DFT results

* triclinic Bi6Se4S2Te3 (space group P-1, No. 2): rev-vdW-DF2 formation energy -0.31 eV/atom
* orthorhombic C6H13ClN2 (space group Cmc21, No. 36): DFT-LDA volume 7.3 Å³/atom; vs lab value: volume 8.63 Å³/atom (295 K, diffraction)
* rhombohedral ZrIrNiSn (space group R3m, No. 160), +2.4% uniaxial strain along [11-20], other dimensions held: PET-MAD-S 1.6 (machine-learned potential) energy relative to the unstrained cell 5.538 meV/atom, uniaxial stress, positive in tension 4.522 GPa
* tetragonal CuAlSiTe4 (space group I-4, No. 82): WC (remark: doubtful: it includes the strain energy of another functional's geometry) formation energy -0.17 eV/atom
* NpI3 (space group P63/m): HSE (remark: not the ground state; doubtful) hole mass (harmonic mean over directions) 2.051 m_e
* tetragonal Sc2AuTl (space group P4/mmm, No. 123): mBEEF volume 21.3 Å³/atom
* triclinic Al3In3Se2S4 (space group P1, No. 1): SOGGA formation energy -0.70 eV/atom
* trigonal InGa3Tl4Se8 (space group P3m1, No. 156), +1% biaxial strain in the (0001) plane: rev-vdW-DF2 volume 28.9 Å³/atom
* orthorhombic C5H5BrClN (space group Pca21, No. 29), at 2 GPa: r2SCAN+D3(BJ) longest distance from H to its first shell of neighbours 1.080 Å, change in volume -9.951 %
* tetragonal PbGe3 (space group P-4m2, No. 115): GGA-PBEsol (remark: without LO-TO splitting) highest zone-center phonon frequency 241 cm-1
* cubic GeS2 (space group Fd-3m, No. 227): r²SCAN density 3.875 g/cm³, mean distance to the nearest neighbour 2.413 Å, lattice constant a 9.788 Å, mean distance from the Ge site to its 6 nearest neighbours 2.413 Å; vs lab value: GeS2 (phase not stated): density 2.9 g/cm³
* rhombohedral BaPbPCl (space group R3m, No. 160): GGA-PBEsol mean electron effective mass 0.30 m_e
* epsilon1-Cu3Ge (space group Pmmn, No. 59), +2% uniaxial strain along [100]: r²SCAN lattice constant a 4.263 Å, lattice constant b 5.199 Å, lattice constant c 4.503 Å, density 8.762 g/cm³, mean distance to the nearest neighbour 2.565 Å, shortest distance from Cu to its first shell of neighbours 2.557 Å; vs lab value: Cu3Ge (Pmmn): a = 4.2 Å (on the paper's own axes)
* tetragonal Fe3CoNi12 (space group P4/mmm, No. 123): vdW-DF-cx density of states within about 0.4 eV of the Fermi level 1.037 states/eV per atom, spin polarisation near the Fermi level -65.26 %, largest spin moment on one atom 2.883 μB
* orthorhombic Zr3VO (space group Cmcm, No. 63), no spin: GGA-PBEsol density of states within about 0.2 eV of the Fermi level 1.288 states/eV per atom, energy relative to the ferromagnetic start 30.08 meV per V atom
* cubic NbV4Ir (space group F-43m, No. 216): r2SCAN+rVV10 volume 14.0 Å³/atom
* rhombohedral COS (space group R3m, No. 160), at 1 GPa: GW (G₀W₀@r2SCAN) theoretical smallest direct gap 8.640 eV
* rhombohedral VZr2S3Se3 (space group R3, No. 146): LDA (VWN) net magnetic moment 0.12 μB/atom
* orthorhombic NbTa2Pt2Al4 (space group C222, No. 21), at 4 GPa: PET-OMAD-S (machine-learned potential) volume 15.7 Å³/atom
* LaSn2BiO6 (space group R-3): GGA-PBEsol volume 16.4 Å³/atom
* hexagonal Ti6SnBi2 (space group P-62m, No. 189): GGA-PBEsol lowest optical phonon at the zone centre (negative if imaginary) 56.45 cm⁻¹
* tetragonal CaAl2S4 (space group I422, No. 97), -1.6% uniaxial strain along [100]: HSEsol (remark: doubtful) hole mass (harmonic mean over directions) 1.003 m_e
* Ga2AlN3 (space group Cm), Cm order with 50% unlike pairs: HSE06@PBE theoretical smallest direct gap 3.938 eV; vs lab value: Ga2AlN3 (alloy, P63mc): band gap 4.09 eV (film, photoluminescence peak)
* monoclinic UCo2Ni2In (space group Pm, No. 6): HSE (remark: doubtful: it includes the strain energy of another functional's geometry) formation energy 0.10 eV/atom